compound & space group & system & functional & remark & result & experiment \\
\hline
Hf$_{3}$Zr$_{3}$Mo$_{4}$N$_{6}$S$_{8}$Br$_{6}$ & P3 & - & HSE06 & - & calculated E$_{g}$ (direct) 2.05 eV & - \\
MgHgSeS & R3m & - & r²SCAN & - & shear modulus μ 16 GPa; E 44 GPa & - \\
La2Se3 & Pnma & (100) surface, slab: large & the study of adsorption in HSE06 (starting from r2SCAN+rVV10's structures) & - & CO adsorption energy (HSE06) -0.31 eV & - \\
Cs15NaCa16I16Br32 & Cm & no spin & r2SCAN0 & - & calculated band gap 6.44 eV & - \\
SrPd$_{2}$As$_{2}$ & P4/mmm & (102) face & r²SCAN & - & γ$_{surf}$ 0.67 J m⁻² & - \\
SrGd11Cu3ZrO24 & P1 & - & HSE06 & - & calculated band gap 2.19 eV & - \\
SrNdAlGeO$_{6}$ & R3 & - & r²SCAN & - & ρ$_{calc}$ 6.56 g/cm^3; energy relative to competing phases 34 meV per atom & - \\
BiTa$_{3}$Sb$_{12}$O$_{32}$ & P1 & - & r²SCAN & - & ρ$_{calc}$ 7.00 g/cm^3; cohesive energy E$_{c}$ 4.83 eV per atom & - \\
Gd3TaO4N2 & Cmc21 & - & HSE06 & - & calculated E$_{g}$ (direct) 4.24 eV; calculated band-gap energy (incl. SOC) 4.18 eV; ρ$_{calc}$ 8.39 g/cm^3; energy relative to competing phases 78 meV per atom & - \\
zirconium(IV) oxide & Pnma & - & r²SCAN & - & shear modulus μ 46 GPa; E 117 GPa & ZrO2 (monoclinic, P21/c): shear modulus 96.3 GPa (polycrystal, 298 K); ZrO2 (phase not stated): Young's modulus 190 GPa (298 K) \\
Pd$_{6}$Si$_{2}$As & P$\bar{6}$2m & (11$\bar{2}$1) face & r²SCAN & on the PdAs side of (11−21), next to Pd, at a higher saddle than the lowest, with the bond at 1.72 Å & E$_{TS}$ for H$_{2}$S dissociation in r2SCAN -0.48 eV & - \\
Li$_{2}$Ba$_{4}$OF$_{8}$ & P4/mmm & - & r²SCAN & - & formation energy from the elements -3.67 eV per atom & - \\
Cs$_{3}$Pd$_{4}$Sn$_{2}$ & P$\bar{6}$ & - & r2SCAN+rVV10 & - & net magnetic moment μ 0.00 Bohr magnetons per atom & - \\
Be$_{2}$SeS & Pmn2$_{1}$ & - & HSE06 & - & net magnetic moment μ 0.00 Bohr magnetons per atom & - \\
CdZn3O4 & P21 & - & r²SCAN & - & ρ$_{calc}$ 6.04 g/cm^3; energy relative to competing phases 28 meV per atom; cohesive energy E$_{c}$ 3.59 eV per atom & - \\
Bi$_{5}$AlTiSi$_{5}$O$_{21}$ & P1 & nonmagnetic calculation & B3LYP & - & calculated band gap 4.50 eV & - \\
Ni2ZnSi3 & R3m & - & r²SCAN & - & shear modulus μ 48 GPa; E 131 GPa & - \\
molybdenum monocarbide & I4$_{1}$md & dilute Cu dopant & LDA & - & enthalpy of dissolution per Cu atom 3.96 eV; enthalpy of solution of Cu at saturation 3.96 eV; Cu-induced volume change per dopant atom -1.6 Å³; ΔH$_{sol}$(saturation) − ΔH$_{sol}$(elemental reference) 0.00 eV & - \\
Ti$_{5}$S$_{8}$ & C2/m & - & r²SCAN & - & bulk elastic modulus 74 GPa & - \\
Ba$_{4}$Mn$_{3}$Ti(P$_{2}$O$_{7}$)$_{4}$ & P1 & - & r2SCAN+U & - & formation energy from the elements -2.82 eV per atom & - \\
CdInCl$_{3}$ & Pnma & - & r2SCAN+rVV10 & - & shear modulus μ 11 GPa; E 29 GPa & - \\
Ti$_{4}$Mo$_{3}$Co & R$\bar{3}$m & - & r²SCAN & - & net magnetic moment μ 0.00 Bohr magnetons per atom & - \\
In$_{2}$BP$_{3}$O$_{12}$ & P6$_{3}$/m & - & r²SCAN & - & volume per atom 12.6 Å3/atom & volume 12.42 Å³/atom (293 K, diffraction) \\
Ca(OH)2 & P-3m1 & - & HSE06 & - & calculated E$_{g}$ (direct) 6.05 eV & - \\